Simulation summary

| Formula | Symmetry | experiment | Theory | Volume [Å³ per atom] |
|---|---|---|---|---|
| TiCrRhGa | F-43m | - | r²SCAN | 14.5 |
| Ag1 B1 O2 | #15 | - | r²SCAN+rVV10 | 11.9 |
| Ag1 Ca4 Cu1 | #15 | - | r²SCAN | 30.6 |
| Ag3 O4 P1 | #31 | Ag3 O4 P1 (P-43n): volume 13.68 Å³/atom (diffraction) | r²SCAN | 14.1 |